DFT results

With r²SCAN, we obtain for Ba2YNbO6 (space group Fm-3m) (+0.5% biaxial strain in the (111) plane) a softest optical mode frequency at q = 0 (negative if unstable) of -78.00 1/cm.

With GGA-PBEsol, we obtain for ZnAu<sub>3</sub> (space group Pm-3m, no. 221) a softest optical mode frequency at q = 0 (negative if unstable) of 69.63 1/cm.

Calculations on a sheet of GaTe with PW91 yield a softest optical mode frequency at q = 0 (negative if unstable) of 43.57 1/cm.

Calculations on CdCl2-type NiCl<sub>2</sub> (+2% biaxial (0001) strain at constant perpendicular cell length) with DFT-LDA yield a softest optical mode frequency at q = 0 (negative if unstable) of 180.3 1/cm.

With PET-MAD-S 1.6 (machine-learned potential), we obtain for V<sub>2</sub>Se<sub>8</sub>I (space group I422, no. 97) a softest optical mode frequency at q = 0 (negative if unstable) of 30.21 1/cm.

Calculations on ZrRu3C (space group Pm-3m) (at 2 GPa) with PBE+rVV10L yield a softest optical mode frequency at q = 0 (negative if unstable) of 164.6 1/cm.

With GGA-PBE, we obtain for ZnGeN2 (space group Pna21) (on the lattice of ZnSiN2) a softest optical mode frequency at q = 0 (negative if unstable) of 119.7 1/cm, a ⟨ε<sub>∞</sub>⟩ of 5.689 and a polarization-averaged long-wavelength refractive index of 2.385. Experimentally, ZnGeN2 (Pna21) has a refractive index of 2.34 (film, at 632.8 nm, in the basal plane, TM guided mode, assumed to be n_y).

Calculations on TiHfSr<sub>2</sub>O<sub>6</sub> (space group I4/m, no. 87) with SevenNet-0 (machine-learned potential) yield a softest optical mode frequency at q = 0 (negative if unstable) of -52.40 1/cm.

With GGA-PBEsol, we obtain for RbAsF6 (space group R-3) a softest optical mode frequency at q = 0 (negative if unstable) of 45.72 1/cm, a ⟨ε<sub>∞</sub>⟩ of 2.029, a polarization-averaged long-wavelength refractive index of 1.424 and an optical anisotropy Δn (n<sub>e</sub> − n<sub>o</sub>) of 0.014.

Calculations on TiAl<sub>2</sub>SrO<sub>6</sub> (space group R32, no. 155) with SevenNet-0+D3(BJ) (machine-learned potential) yield a softest optical mode frequency at q = 0 (negative if unstable) of -314.2 1/cm.

Calculations on Al<sub>2</sub>NiRh (space group P4/mmm, no. 123) (at p = 6 GPa) with GGA-PBE yield a softest optical mode frequency at q = 0 (negative if unstable) of 156.3 1/cm.

Calculations on SnGeO<sub>4</sub> (space group Cmmm, no. 65) (uniaxial [010] strain of +0.75%) with rigid-ion Morse (force field) yield a softest optical mode frequency at q = 0 (negative if unstable) of 162.2 1/cm.

With DFT-LDA, we obtain for δ-WN a softest optical mode frequency at q = 0 (negative if unstable) of 488.0 1/cm.

Calculations on beta-PtO<sub>2</sub> (space group Pnnm, no. 58) with PET-OMat-S (machine-learned potential) yield a softest optical mode frequency at q = 0 (negative if unstable) of 170.8 1/cm.

With PET-OMat-S (machine-learned potential), we obtain for Co<sub>3</sub>NiNb<sub>2</sub> (space group P6<sub>3</sub>/mmc, no. 194) a softest optical mode frequency at q = 0 (negative if unstable) of -43.67 1/cm.

With SevenNet-0+D3(BJ) (machine-learned potential), we obtain for BeNaSb (space group P6<sub>3</sub>/mmc, no. 194) (biaxial ε<sub>∥</sub> = -1.6%, (0001) plane) a softest optical mode frequency at q = 0 (negative if unstable) of 38.52 1/cm.

With GGA-PBE, we obtain for VRbCl<sub>3</sub> (space group P6<sub>3</sub>/mmc, no. 194) (biaxial ε<sub>∥</sub> = +1.5%, (0001) plane) a softest optical mode frequency at q = 0 (negative if unstable) of 15.81 1/cm.

With SevenNet-l3i5 (machine-learned potential), we obtain for W<sub>2</sub>ZrHfO<sub>8</sub> (space group C222, no. 21) (remark: doubtful: it relaxed to a cell whose proportions differ from the given one's by over 8%) a softest optical mode frequency at q = 0 (negative if unstable) of -95.87 1/cm.

Calculations on B3 BeSe (shear strain of +4.5% between the [110] and [001] directions) with GGA-PBEsol yield a softest optical mode frequency at q = 0 (negative if unstable) of 493.3 1/cm, a ⟨ε<sub>∞</sub>⟩ of 6.135 and a polarization-averaged long-wavelength refractive index of 2.477. In the lab, unstrained BeSe (F-43m) shows an electronic permittivity of 6.1.

With GGA-PBEsol, we obtain for a two-dimensional crystal of PtSe<sub>2</sub> (-0.5% in-plane uniaxial strain perpendicular to the shortest lattice vector) a softest optical mode frequency at q = 0 (negative if unstable) of 177.7 1/cm.

Calculations on Zr<sub>2</sub>SrBaO<sub>6</sub> (space group I-42m, no. 121) with rigid-ion Morse (force field) yield a softest optical mode frequency at q = 0 (negative if unstable) of 29.16 1/cm.

Calculations on α-Zr (space group P6<sub>3</sub>/mmc, no. 194) (shear strain of +3.38% between the [0001] and [1-100] directions) with GGA-PBE yield a softest optical mode frequency at q = 0 (negative if unstable) of 76.23 1/cm.

With MACE-MPA-0 (machine-learned potential), we obtain for GaAl<sub>2</sub>Sc<sub>3</sub>N<sub>6</sub> (space group Pmm2, no. 25) a softest optical mode frequency at q = 0 (negative if unstable) of -69.59 1/cm.

Calculations on TiHfO<sub>4</sub> (space group I-4m2, no. 119) (biaxial ε<sub>∥</sub> = -1.6%, (001) plane) with GGA-PBE yield a softest optical mode frequency at q = 0 (negative if unstable) of -46.24 1/cm.

Calculations on LaCa<sub>2</sub>CP (space group P4mm, no. 99) with PET-OMAD-S (machine-learned potential) yield a softest optical mode frequency at q = 0 (negative if unstable) of 76.06 1/cm.

With PBE+D3(BJ), we obtain for ZrS2 (space group P-3m1) a softest optical mode frequency at q = 0 (negative if unstable) of 157.7 1/cm.

With PET-OMat-S (machine-learned potential), we obtain for MoZrTi<sub>2</sub>Si<sub>4</sub> (space group Pmm2, no. 25) a softest optical mode frequency at q = 0 (negative if unstable) of 44.21 1/cm.

Calculations on Hf<sub>2</sub>Ba<sub>2</sub>O<sub>5</sub>S (space group I4/mmm, no. 139) with SevenNet-0 (machine-learned potential) yield a softest optical mode frequency at q = 0 (negative if unstable) of -66.06 1/cm.

With PET-MAD-S 1.6 (machine-learned potential), we obtain for PbSi4CGe4 (space group R3m) a softest optical mode frequency at q = 0 (negative if unstable) of 27.75 1/cm.

With PET-OMAD-S (machine-learned potential), we obtain for CuPt-ordered InGaP2 (space group R3m) (+2% biaxial strain in the (0001) plane, other dimensions held) a softest optical mode frequency at q = 0 (negative if unstable) of 62.80 1/cm.

With DFT-LDA, we obtain for AlGaSb<sub>2</sub> (space group P3m1, no. 156) a softest optical mode frequency at q = 0 (negative if unstable) of 41.40 1/cm.

With GGA-PBEsol, we obtain for B2 CoAl (space group Pm-3m) (+1.5% uniaxial strain along [001]) a softest optical mode frequency at q = 0 (negative if unstable) of 337.1 1/cm.